K2AuBr2Cl2 (space group Cmmm), -0.5% equibiaxial strain in (001)
functional: HSE06
average volume per atom: 32.6 A^3/atom

BaAuIn3 (space group I4mm)
functional: LDA
average volume per atom: 26.1 A^3/atom

Ti2W2GeSi (space group P4mm)
functional: PBEsol
average volume per atom: 15.6 A^3/atom

α-MgSO4, pressure: 2.5 GPa
functional: PBEsol
average volume per atom: 10.8 A^3/atom
measured: MgSO4 (Cmcm) at ambient pressure: volume 10.96 Å³/atom (4 K, diffraction)